Calculated properties

ordered ZnS0.4Te0.6 (Imm2, orthorhombic); DFT (PBEsol); Debye characteristic temperature from elastic data 260.9 K
GaRhEu (P4/nmm, tetragonal); MACE-MPA-0 (machine-learned potential); stiffness matrix element C44 21.70 GPa; VRH Poisson's ratio 0.279; v_L (polycrystal) 3.287 km/s; v_t (polycrystal) 1.819 km/s; Debye characteristic temperature from elastic data 214.6 K
ZrBaTe3 (Cmmm, orthorhombic); r2SCAN+D3(BJ); volume 36 A^3/atom
Al6AuLa (P4/mmm, tetragonal); DFT (PBEsol); B_0 86 GPa
PtBaF6 (R-3m, rhombohedral); HSE06 hybrid DFT (remark: doubtful: it includes the strain energy of another functional's geometry); enthalpy of formation -2.5 eV atom⁻¹
PbCsCO3F (P-6m2, hexagonal); HSE06 hybrid DFT (remark: without LO-TO splitting); highest optical phonon frequency at Γ 1467 cm-1; vs experiment: highest zone-centre phonon 1407 cm⁻¹ (vibrational spectroscopy)
SnGa4Sb2S (I-42m, tetragonal); r2SCAN meta-GGA; volume 27 A^3/atom
BiCaO3 (R3, rhombohedral), pressurized to 10 GPa; DFT (PBEsol); lowest zone-center optical phonon frequency (negative if imaginary) 115.4 cm-1; orientationally averaged electronic relative permittivity ε_r,∞ 5.311; directionally averaged long-wavelength refractive index 2.304
Ge4S7O (P1); HSE06 hybrid DFT; volume 24 A^3/atom
MgCu2SiS2Te2 (C2); r2SCAN meta-GGA (remark: doubtful); direction-averaged hole mass m_h (harmonic mean) 0.534 m_0
CaRuAs (P-6m2); HSE06 hybrid DFT; D(E) averaged from about 0.2 eV below to about 0.2 eV above E_F 0.760 states/eV per atom
Cu, +0.5% (110) biaxial strain; HSE12; calculated band gap 0.0 eV; vs experiment: unstrained Cu (Fm-3m): band gap 0 eV (a metal, no gap)
BSH (P21/m, monoclinic); RPA@r2SCAN; enthalpy of formation -0.3 eV atom⁻¹
MoV (Imma, orthorhombic); optPBE-vdW (remark: doubtful: it includes the strain energy of another functional's geometry); enthalpy of formation -0.1 eV atom⁻¹
GaIn3N2As2 (Cmm2, orthorhombic); DFT (PBEsol); volume 20 A^3/atom
BeO (Pm-3n); Tersoff (force field); volume 10 A^3/atom; vs experiment: BeO (P63mc): volume 6.90 Å³/atom (diffraction)